Computed values

At the r2SCAN+D3(BJ)-ATM level, tetragonal K2MgGeS4 in I-42m shows a theoretical min. direct gap of 3.355 eV.

At the HISS level, tetragonal CsBaBr3 in I4/mcm shows a theoretical min. direct gap of 5.889 eV.

According to DD-PBE0, orthorhombic Ca2BeSbBi in Cmc2_1 has a theoretical min. direct gap of 1.040 eV.

According to r2SCAN+D4, tetragonal Be2CuInS4 in I-42m has a theoretical min. direct gap of 2.107 eV.

According to sX-LDA, monoclinic InB3N4 in Pm has a theoretical min. direct gap of 1.159 eV and a directional harmonic mean hole mass ⟨1/mh*⟩⁻¹ of 0.599 mₑ.

According to HSE06, GeTiO4 in Pmc21 (remark: doubtful: it relaxed to a cell whose proportions differ from the given one's by over 8%) has a theoretical min. direct gap of 4.595 eV.

At the r2SCAN level, tetragonal FrLiHgS2 in I-4m2 (shear strain of +2.25% between the [110] and [001] directions) shows a theoretical min. direct gap of 1.516 eV.

According to mTASK, Na2ThAs2 in P-3m1 (+2.4% biaxial strain in the (11-20) plane, other dimensions held) has a theoretical min. direct gap of 2.599 eV.

At the GW (G₀W₀@HSE06) level, Mg6ZrS8 in Fm-3m shows a theoretical min. direct gap of 3.738 eV.

At the HISS level, wurtzite GaAs in P63mc (+2.25% shear strain between [0001] and [11-20]) shows a theoretical min. direct gap of 1.749 eV, a ΔE vs. the undeformed cell of 1.536 meV/atom and a stress in shear of 0.975 GPa. In the lab, unstrained GaAs (F-43m) shows a band gap of 1.35 eV (direct).

According to PBEsol, rhombohedral CaMgPH in R-3m has a theoretical min. direct gap of 2.204 eV.

At the revTPSS level, tetragonal MgZnO2 in P4/mmm (uniaxial strain ε = +1% along [110]) shows a theoretical min. direct gap of 2.856 eV. Measurements on MgZnO2 (alloy, P63mc) find a band gap of 4.5 eV (film).

At the HSE12s level, As2Se3 in P-3m1 (at 1 GPa) shows a theoretical min. direct gap of 0.892 eV. Measurements on As2Se3 (phase not stated) at ambient pressure find a smallest direct gap of 2.2 eV (single crystal, optical absorption and photoconduction).

At the r2SCAN+D3(BJ) level, MgAl2Se4 in I-42m shows a theoretical min. direct gap of 2.855 eV.

At the HSEsol level, cubic MgTlBi in F-43m shows a theoretical min. direct gap of 0.577 eV and a directional harmonic mean hole mass ⟨1/mh*⟩⁻¹ of 0.097 mₑ.

According to HSE06, Ga3PAsSb in P3m1 (remark: doubtful) has a theoretical min. direct gap of 0.346 eV.

According to HSEsol+SOC, Ga5AlSb6 in Pmm2 has a theoretical min. direct gap of 0.649 eV.

According to OFR2, orthorhombic Sc5Al3N8 in Pmmm has a theoretical min. direct gap of 0.565 eV.

According to DD-RSH-CAM, trigonal CdCl2 (cadmium dichloride) in P-3m1 has a theoretical min. direct gap of 6.420 eV. Experimentally, CdCl2 (R-3m) has a band gap of 6.4 eV (single crystal, near-normal-incidence reflectance).

At the PBEsol level, monoclinic ScNbO4 (scandium orthoniobate) in C2/m shows a theoretical min. direct gap of 3.711 eV. As measured, ScNbO4 (monoclinic wolframite-type, P2/c) has a band gap of 4.8 eV (powder, UV-vis diffuse reflectance).

At the vdW-DF-cx level, trigonal ZrSn2O6 in P-31m shows a theoretical min. direct gap of 3.024 eV.

At the TASK level, HfGeO4 in I41/a shows a theoretical min. direct gap of 5.925 eV.

According to revM11, rhombohedral Rb2AuBr in R-3m has a theoretical min. direct gap of 7.490 eV.

According to EV93, monoclinic KRbTl2O2 in Cm (under biaxial strain of -0.8% in the (010) plane) has a theoretical min. direct gap of 1.997 eV.

According to DD-RSH-CAM, orthorhombic SrMg2Si2O7 in Imm2 has a theoretical min. direct gap of 8.363 eV.

According to vdW-DF, monoclinic GaTaO4 (gallium orthotantalate) in C2/m has a theoretical min. direct gap of 4.440 eV.

At the r2SCAN level, tetragonal Sr2GaTaO6 (strontium gallium tantalate) in I4/m shows a theoretical min. direct gap of 4.609 eV.

According to PBEsol, tetragonal SrAl2S4 (strontium thioaluminate) in I422 (under biaxial strain of +1.6% in the (110) plane) has a theoretical min. direct gap of 3.763 eV.

At the HSE06 level, monoclinic barium carbonate in P2_1/m (under 8 GPa) shows a theoretical min. direct gap of 6.752 eV.

At the rev-vdW-DF2 level, orthorhombic AtI3 in Cmc2_1 shows a theoretical min. direct gap of 0.676 eV.

According to HSE06, tetragonal Rb4TeSe in P4/mmm has a theoretical min. direct gap of 2.617 eV.

According to HSE06, C54 RuAl2 has a theoretical min. direct gap of 1.736 eV.